Simulation summary

r²SCAN predicts that orthorhombic ordered MgAs<sub>0.5</sub>P<sub>0.5</sub> (space group P2<sub>1</sub>2<sub>1</sub>2<sub>1</sub>, No. 19) has a theoretical density of 3.01 g/cm3, a decomposition energy ΔE<sub>d</sub> (compound minus competing phases) of 135 meV/atom and a cohesive energy of 2.98 eV/atom. r²SCAN gives monoclinic Li<sub>5</sub>Mn<sub>4</sub>Ga<sub>5</sub>CrTe<sub>15</sub> (space group Cm, No. 8) a ΔE<sub>f</sub> of -0.64 eV/atom. r2SCAN+rVV10 gives orthorhombic antimony(III) telluride (space group Pnma, No. 62) (non-spin-polarized) a theoretical density of 6.18 g/cm3 and a cohesive energy of 2.72 eV/atom. When Sb2Te3 (R-3m) is measured, the density is 6.44 g/cm³ (298 K) and the cohesive energy is 2.53 eV per atom (heats of formation). r²SCAN predicts that monoclinic Ag<sub>3</sub>As<sub>11</sub> (space group Cm, No. 8) has a V/N of 25.1 A^3/atom. HSE06, on the structure from r2SCAN+U, of the electrons alone, at long wavelengths gives columbite-type NiV2O6 (space group Pbcn) an optical refractive index of 2.506 and an optical anisotropy Δn of 0.181. r2SCANh predicts that monoclinic Pb<sub>3</sub>W<sub>2</sub>O<sub>9</sub> (space group C2, No. 5) has a theoretical minimum direct band gap of 4.17 eV, a theoretical SOC-corrected band gap of 3.69 eV, a theoretical density of 9.29 g/cm3 and a decomposition energy ΔE<sub>d</sub> (compound minus competing phases) of 36 meV/atom. r2SCAN+rVV10 predicts that rhombohedral YBiZrO<sub>4</sub>Se(10-14) (space group R3m, No. 160) has a surface energy of 0.76 J/m2. r²SCAN predicts that SrWO4 (space group P21/c) has a bulk elastic modulus of 55 GPa. As measured, SrWO4 (scheelite, I41/a) has a bulk modulus of 63 GPa (powder, ADXRD in diamond-anvil cell). r2SCAN+U gives monoclinic Pt<sub>7</sub>VO<sub>16</sub> (space group C2/m, No. 12) a largest local moment of 0.88 μ_B, a magnetization of 0.00 T and a magnetic energy difference ΔE = E<sub>other</sub> − E<sub>FM</sub> (lowest-energy other order) of -5 meV per magnetic atom. r²SCAN predicts that CuSF (space group P-1) has a theoretical VBM–CBM gap of 0.00 eV. r²SCAN gives Sr3CaB8O16 (space group Pba2) a ΔE<sub>f</sub> of -2.91 eV/atom. r2SCAN+rVV10 predicts that Zr4AlC3 (space group P63/mmc) has a total magnetic moment per atom of 0.00 μB/atom.